Calculated properties

| crystal | space group | case | experimental value | method | result |
|---|---|---|---|---|---|
| zinc-blende InP | F-43m | - | band gap 1.34 eV (zincblende, 300 K, direct) | DD-RSH-CAM with spin-orbit coupling | calculated band gap 1.42 eV |
| TiOsP | P-62m | (11-20) surface | - | r2SCAN+rVV10 | surface energy 2.36 J/m2 |
| Ca$_4$NdO$_5$ (calcium neodymium oxide) | I4/m | - | - | r2SCAN, for the best-conducting or the mean polarisation | photon energy at which transitions between bands give an ε2 of 1 for the best-conducting or the mean polarisation 5.16 eV; energy of the lowest plasmon for the best-conducting or the mean polarisation 2.05 eV |
| ZnSb2 | Pna21 | - | - | r2SCAN+rVV10 | lattice thermal conductivity along a at 300 K by the Boltzmann equation in r2SCAN 6.02 W/(m K); lattice thermal conductivity along b at 300 K by the Boltzmann equation in r2SCAN 6.98 W/(m K); lattice thermal conductivity along c at 300 K by the Boltzmann equation in r2SCAN 7.66 W/(m K); free path beyond which half of the heat is carried at 300 K by the Boltzmann equation in r2SCAN 192.1 nm; mean lattice thermal conductivity with one isotope of each element at 300 K by the Boltzmann equation in r2SCAN 6.95 W/(m K); share of the heat-carrying phonons' scattering that is by four-phonon collisions at 300 K by the Boltzmann equation in r2SCAN 9.4 % |
| GaAl$_2$N$_3$ (gallium aluminum nitride) | Pnnm | - | GaAl2N3 (alloy, P63mc): band gap 4.87 eV (film, optical transmittance and reflectance) | HSE06 | calculated band gap 4.65 eV |
| LuTiTaO$_6$ (lutetium titanium tantalum oxide) | P2$_1$/c | - | - | HSE06 | calculated least direct gap 5.33 eV; density 8.00 g/cm³; energy above competing phases 5 meV/atom |
| Fe$_5$O$_8$ (iron oxide) | P4$_3$32 | - | - | r2SCAN+U | net magnetic moment 0.31 μB/atom |
| Sc3As2Te | P63/mmc | (10-10) surface | - | r2SCAN | work function 3.79 eV |
| V2SiO5 | Fddd | - | - | r2SCAN | density 3.91 g/cm³; energy above competing phases 6 meV/atom; cohesive energy 6.31 eV/atom |
| GaVO4 | Pmn21 | - | - | r2SCAN+U | formation energy -2.18 eV/atom |
| GeRe$_2$O$_6$ | P$\bar{3}$1m | - | - | r2SCANh | formation energy -1.64 eV/atom |
| LaZnAsO | P4/nmm | temperature: 300 | - | Boltzmann equation in PET-MAD, on a structure that the potential relaxed and DFT didn't | share of the lattice thermal conductivity that is tunnelling between modes at 300 K by the Boltzmann equation in a learned potential 2.48 %; share of the heat-carrying phonons' scattering that is by four-phonon collisions at 300 K by the Boltzmann equation in a learned potential 6.3 %; free path beyond which half of the heat is carried at 300 K by the Boltzmann equation in a learned potential 21.6 nm; lattice thermal conductivity along a at 300 K by the Boltzmann equation in a learned potential 7.55 W/(m K); lattice thermal conductivity along b at 300 K by the Boltzmann equation in a learned potential 7.55 W/(m K); lattice thermal conductivity along c at 300 K by the Boltzmann equation in a learned potential 2.46 W/(m K) |
| CsGaSnS$_4$ (cesium gallium tin sulfide) | P2/c | - | - | an independent-particle absorption spectrum (r2SCAN+rVV10, shifted to HSE06's gap) | calculated height of the onset of absorption above the band gap 0.37 eV; birefringence at 589 nm 0.035; refractive index at 589 nm 2.17 |
| Cu2HgSnTe2I2 | Pmma, no. 51 | - | - | r2SCAN | calculated least direct gap 1.06 eV; calculated band gap with spin-orbit coupling 0.56 eV |
| Cs3Au7 | P-1 | (001) surface | - | r2SCAN+rVV10 | work function 1.64 eV |
| LiCaMgFeO4 | P2_1/m, no. 11 | - | - | r2SCAN+U+rVV10 | net magnetic moment 0.00 μB/atom |